Computed values

1. ZrAl₂ (P6/mmm, hexagonal), ε_[11̄00] = -1.5%, uniaxial: r2SCAN meta-GGA a 4.362 Å, lattice parameter c 3.212 Å, D_calc 4.512 g/cm³, nearest-neighbor distance averaged over all atoms 2.669 Å, distance from zirconium to the closest atom in its first coordination shell 2.972 Å, maximum first-shell Zr–neighbour separation r_max 3.212 Å [expt.: unstrained ZrAl2 (P63/mmc): density 4.561 g/cm³ (X-ray density)]
2. SrZrO₂Se (P4mm, tetragonal): TASK calculated energy band gap 3.4 eV
3. ordered HfS₁.₅Se₀.₅ (Pm, monoclinic), -2.25% biaxial strain in (100), no Poisson relaxation: CAM-B3LYP calculated minimum vertical band gap 4.013 eV
4. SnBr2 (C2/m), at 8 GPa: r²SCAN+rVV10 calculated minimum vertical band gap 1.648 eV [expt.: SnBr2 (Pnma) at ambient pressure: band gap 3.5 eV (single crystal, 300 K, optical absorption)]
5. Ta₃W₂Ru (P4/mmm, tetragonal): HSE06 hybrid DFT (remark: without LO-TO splitting) ω_max(Γ) 229 cm^-1
6. Al2In2PAs3 (C2/m), +3.6% biaxial strain in the (001) plane, other dimensions held: r2SCAN meta-GGA lowest zone-center optical phonon frequency (negative if imaginary) -74.75 cm^-1
7. Mo₂TiTe₆ (R3̄, rhombohedral): DFT-LDA density of electronic states g(E) within roughly 0.2 eV on either side of the Fermi level 0.536 states/eV per atom
8. FeNbO₄ (F222, orthorhombic): rev-vdW-DF2 net magnetization 0.0 μB/atom